First-principles data

At the Boltzmann equation in r2SCAN level, TmCsS2 (P6_3/mmc) (temperature: 300) shows a directionally averaged lattice thermal conductivity κL at room temperature from the r2SCAN phonon BTE of 3.90 W/(m K), a r2SCAN phonon thermal conductivity κph in the direction of poorest heat conduction at room temperature of 2.52 W/(m K), a κL,max/κL,min (r2SCAN, 300 K) of 1.8, a mean phonon Γ/ω (r2SCAN, 300 K) of 1.8 % and a ratio of coherence conductivity κc to total lattice thermal conductivity κL at room temperature (BTE with the r2SCAN functional) of 2 %.
Experimentally, AlTaO4 (C2/m) has a thermal conductivity of 3.9 W/(m K) (polycrystal, 94.5% dense, 298 K, laser flash with DSC heat capacity). According to Boltzmann equation in r2SCAN, AlTaO4 (I41md) (temperature: 300, grain: 20) has a directionally averaged lattice thermal conductivity κL at room temperature from the r2SCAN phonon BTE of 10.84 W/(m K) and a κL (r2SCAN, T = 300 K, grain size 20 nm) of 4.3 W/(m K).
At the Boltzmann equation in r2SCAN level, PrHoO2Te (I4mm) (temperature: 300) shows a directionally averaged lattice thermal conductivity κL at room temperature from the r2SCAN phonon BTE of 4.68 W/(m K), a r2SCAN phonon thermal conductivity κph in the direction of poorest heat conduction at room temperature of 1.70 W/(m K), a κL,max/κL,min (r2SCAN, 300 K) of 3.6, a mean phonon Γ/ω (r2SCAN, 300 K) of 1.9 % and a ratio of coherence conductivity κc to total lattice thermal conductivity κL at room temperature (BTE with the r2SCAN functional) of 3 %.
According to Boltzmann equation in r2SCAN+D4, YLaO2I2 (P4mm) (temperature: 300) has a directionally averaged lattice thermal conductivity κL at room temperature from the r2SCAN phonon BTE of 3.91 W/(m K).
At the Boltzmann equation in r2SCAN level, LiSbO3 (Pnna) shows a directionally averaged lattice thermal conductivity κL at room temperature from the r2SCAN phonon BTE of 5.13 W/(m K).
At the Boltzmann equation in r2SCAN level, SrAlO4B (Pccn) (temperature: 300) shows a directionally averaged lattice thermal conductivity κL at room temperature from the r2SCAN phonon BTE of 2.47 W/(m K), a r2SCAN phonon thermal conductivity κph in the direction of poorest heat conduction at room temperature of 1.38 W/(m K), a κL,max/κL,min (r2SCAN, 300 K) of 2.5, a mean phonon Γ/ω (r2SCAN, 300 K) of 2.8 % and a ratio of coherence conductivity κc to total lattice thermal conductivity κL at room temperature (BTE with the r2SCAN functional) of 18 %.
According to Boltzmann equation in r2SCAN+D4, NbSeCl (P-3m1) (temperature: 300) has a directionally averaged lattice thermal conductivity κL at room temperature from the r2SCAN phonon BTE of 27.40 W/(m K).
According to Boltzmann equation in r2SCAN, LiTcN2 (P63/mmc) (temperature: 300) has a directionally averaged lattice thermal conductivity κL at room temperature from the r2SCAN phonon BTE of 55.57 W/(m K).
At the Boltzmann equation in r2SCAN+D4 level, YOBr (yttrium oxybromide) (R-3m) (temperature: 300) shows a directionally averaged lattice thermal conductivity κL at room temperature from the r2SCAN phonon BTE of 10.53 W/(m K), a κ_lat along the lowest-conductivity axis (T = 300 K, BTE, r²SCAN) of 1.18 W/(m K), a r2SCAN Boltzmann-transport lattice thermal conductivity anisotropy (highest/lowest direction) at room temperature of 12.90, a r2SCAN Boltzmann-equation mean phonon linewidth relative to frequency at room temperature of 1.2 % and a ratio of coherence conductivity κc to total lattice thermal conductivity κL at room temperature (BTE with the r2SCAN functional) of 1 %.
According to Boltzmann equation in r2SCAN, Sr3OI3Cl (P-1) (temperature: 300) has a directionally averaged lattice thermal conductivity κL at room temperature from the r2SCAN phonon BTE of 0.40 W/(m K), a κ_lat along the lowest-conductivity axis (T = 300 K, BTE, r²SCAN) of 0.27 W/(m K), a r2SCAN Boltzmann-transport lattice thermal conductivity anisotropy (highest/lowest direction) at room temperature of 1.97, a r2SCAN Boltzmann-equation mean phonon linewidth relative to frequency at room temperature of 6.1 % and a ratio of coherence conductivity κc to total lattice thermal conductivity κL at room temperature (BTE with the r2SCAN functional) of 37 %.
According to Boltzmann equation in r2SCAN, HfRaN2 (P4/nmm) (temperature: 300) has a directionally averaged lattice thermal conductivity κL at room temperature from the r2SCAN phonon BTE of 6.11 W/(m K).
According to Boltzmann equation in r2SCAN, Ba2LuSbO6 (Fm-3m) (temperature: 300, grain: 20) has a directionally averaged lattice thermal conductivity κL at room temperature from the r2SCAN phonon BTE of 5.70 W/(m K), a κ_lat along the lowest-conductivity axis (T = 300 K, BTE, r²SCAN) of 5.70 W/(m K), a r2SCAN Boltzmann-transport lattice thermal conductivity anisotropy (highest/lowest direction) at room temperature of 1.00, a r2SCAN Boltzmann-equation mean phonon linewidth relative to frequency at room temperature of 1.9 %, a ratio of coherence conductivity κc to total lattice thermal conductivity κL at room temperature (BTE with the r2SCAN functional) of 5 % and a κL (r2SCAN, T = 300 K, grain size 20 nm) of 3.1 W/(m K).
At the Boltzmann equation in r2SCAN level, AlLaTeO6 (P312) (temperature: 300, grain: 20) shows a directionally averaged lattice thermal conductivity κL at room temperature from the r2SCAN phonon BTE of 8.30 W/(m K), a κ_lat along the lowest-conductivity axis (T = 300 K, BTE, r²SCAN) of 7.25 W/(m K), a r2SCAN Boltzmann-transport lattice thermal conductivity anisotropy (highest/lowest direction) at room temperature of 1.22, a r2SCAN Boltzmann-equation mean phonon linewidth relative to frequency at room temperature of 1.1 %, a ratio of coherence conductivity κc to total lattice thermal conductivity κL at room temperature (BTE with the r2SCAN functional) of 2 % and a κL (r2SCAN, T = 300 K, grain size 20 nm) of 3.6 W/(m K).
At the Boltzmann equation in r2SCAN+rVV10 level, NiAsP7 (C2/m) (temperature: 300) shows a directionally averaged lattice thermal conductivity κL at room temperature from the r2SCAN phonon BTE of 22.97 W/(m K).
According to Boltzmann equation in r2SCAN, Mg2Pt3O8 (P63mc) (temperature: 300) has a directionally averaged lattice thermal conductivity κL at room temperature from the r2SCAN phonon BTE of 17.62 W/(m K), a r2SCAN phonon thermal conductivity κph in the direction of poorest heat conduction at room temperature of 7.75 W/(m K), a κL,max/κL,min (r2SCAN, 300 K) of 2.9, a mean phonon Γ/ω (r2SCAN, 300 K) of 0.9 % and a ratio of coherence conductivity κc to total lattice thermal conductivity κL at room temperature (BTE with the r2SCAN functional) of 2 %.
At the Boltzmann equation in r2SCAN level, Li2ZnMo2N4 (P-3m1) (temperature: 300) shows a directionally averaged lattice thermal conductivity κL at room temperature from the r2SCAN phonon BTE of 14.64 W/(m K), a r2SCAN phonon thermal conductivity κph in the direction of poorest heat conduction at room temperature of 1.90 W/(m K), a κL,max/κL,min (r2SCAN, 300 K) of 11.1, a mean phonon Γ/ω (r2SCAN, 300 K) of 1.0 % and a ratio of coherence conductivity κc to total lattice thermal conductivity κL at room temperature (BTE with the r2SCAN functional) of 1 %.
At the Boltzmann equation in r2SCAN+rVV10 level, NbS2Br2 (C2/m) (temperature: 300) shows a directionally averaged lattice thermal conductivity κL at room temperature from the r2SCAN phonon BTE of 4.58 W/(m K), a κ_lat along the lowest-conductivity axis (T = 300 K, BTE, r²SCAN) of 0.87 W/(m K), a r2SCAN+rVV10 anisotropy ratio (max/min) of the lattice thermal conductivity at room temperature of 8.7, a r2SCAN+vdW average phonon linewidth-to-frequency ratio at room temperature of 1.2 % and a ratio of coherence conductivity κc to total lattice thermal conductivity κL at room temperature (BTE with the r2SCAN functional) of 2 %.
At the Boltzmann equation in r2SCAN+rVV10 level, TaOIBr (C2/m) (temperature: 300) shows a directionally averaged lattice thermal conductivity κL at room temperature from the r2SCAN phonon BTE of 11.47 W/(m K).
At the Boltzmann equation in r2SCAN+D4 level, 1T-HfSe2 (P-3m1) shows a directionally averaged lattice thermal conductivity κL at room temperature from the r2SCAN phonon BTE of 8.18 W/(m K).
At the Boltzmann equation in r2SCAN+rVV10 level, NbS2Cl2 (C2/m) (temperature: 300) shows a directionally averaged lattice thermal conductivity κL at room temperature from the r2SCAN phonon BTE of 6.79 W/(m K), a κ_lat along the lowest-conductivity axis (T = 300 K, BTE, r²SCAN) of 1.12 W/(m K), a r2SCAN+rVV10 anisotropy ratio (max/min) of the lattice thermal conductivity at room temperature of 10.5, a r2SCAN+vdW average phonon linewidth-to-frequency ratio at room temperature of 0.9 % and a ratio of coherence conductivity κc to total lattice thermal conductivity κL at room temperature (BTE with the r2SCAN functional) of 2 %.
According to Boltzmann equation in r2SCAN+rVV10, Pt3Rb2Se4 (Fmmm) (temperature: 300) has a directionally averaged lattice thermal conductivity κL at room temperature from the r2SCAN phonon BTE of 1.50 W/(m K).
According to Boltzmann equation in r2SCAN, NaBC (P63/mmc) has a directionally averaged lattice thermal conductivity κL at room temperature from the r2SCAN phonon BTE of 85.43 W/(m K) and a κL (r2SCAN, T = 300 K, grain size 50 nm) of 41.6 W/(m K).
According to Boltzmann equation in r2SCAN, RhBiTe (P2_13) (temperature: 300, grain: 50) has a directionally averaged lattice thermal conductivity κL at room temperature from the r2SCAN phonon BTE of 9.68 W/(m K) and a κL (r2SCAN, T = 300 K, grain size 50 nm) of 3.6 W/(m K).
According to Boltzmann equation in r2SCAN, 3R delafossite CuYO2 (temperature: 300, grain: 20) has a directionally averaged lattice thermal conductivity κL at room temperature from the r2SCAN phonon BTE of 19.80 W/(m K), a κ_lat along the lowest-conductivity axis (T = 300 K, BTE, r²SCAN) of 18.09 W/(m K), a r2SCAN Boltzmann-transport lattice thermal conductivity anisotropy (highest/lowest direction) at room temperature of 1.28, a r2SCAN Boltzmann-equation mean phonon linewidth relative to frequency at room temperature of 1.8 %, a ratio of coherence conductivity κc to total lattice thermal conductivity κL at room temperature (BTE with the r2SCAN functional) of 1 % and a κL (r2SCAN, T = 300 K, grain size 20 nm) of 5.1 W/(m K).
According to Boltzmann equation in r2SCAN, CaPbO3 (calcium metaplumbate) (Cmcm) (temperature: 300) has a directionally averaged lattice thermal conductivity κL at room temperature from the r2SCAN phonon BTE of 6.05 W/(m K).
At the Boltzmann equation in r2SCAN+rVV10 level, VO(PO4) (vanadyl phosphate) (P4/n) shows a directionally averaged lattice thermal conductivity κL at room temperature from the r2SCAN phonon BTE of 10.29 W/(m K).
According to Boltzmann equation in r2SCAN+D4, ordered Hf0.5Ti0.5Cl2 (Pmmn) (temperature: 300) has a directionally averaged lattice thermal conductivity κL at room temperature from the r2SCAN phonon BTE of 16.80 W/(m K), a κ_lat along the lowest-conductivity axis (T = 300 K, BTE, r²SCAN) of 1.08 W/(m K) and a ratio of coherence conductivity κc to total lattice thermal conductivity κL at room temperature (BTE with the r2SCAN functional) of 0.0 %.
According to Boltzmann equation in r2SCAN, Pt3Hg2O8 (R-3m) (temperature: 300) has a directionally averaged lattice thermal conductivity κL at room temperature from the r2SCAN phonon BTE of 9.25 W/(m K), a r2SCAN phonon thermal conductivity κph in the direction of poorest heat conduction at room temperature of 4.28 W/(m K), a κL,max/κL,min (r2SCAN, 300 K) of 2.7, a mean phonon Γ/ω (r2SCAN, 300 K) of 0.9 % and a ratio of coherence conductivity κc to total lattice thermal conductivity κL at room temperature (BTE with the r2SCAN functional) of 4 %.
At the Boltzmann equation in r2SCAN level, Si3P2 (C2/m) (temperature: 300) shows a directionally averaged lattice thermal conductivity κL at room temperature from the r2SCAN phonon BTE of 40.78 W/(m K).
At the Boltzmann equation in r2SCAN level, Al2GaN3 (P3m1) (temperature: 300) shows a directionally averaged lattice thermal conductivity κL at room temperature from the r2SCAN phonon BTE of 125.71 W/(m K).
At the Boltzmann equation in r2SCAN level, PtPbO3 (Cmcm) (temperature: 300) shows a directionally averaged lattice thermal conductivity κL at room temperature from the r2SCAN phonon BTE of 16.50 W/(m K).
According to Boltzmann equation in r2SCAN, alpha-cadmium chromate (temperature: 300) has a directionally averaged lattice thermal conductivity κL at room temperature from the r2SCAN phonon BTE of 3.76 W/(m K).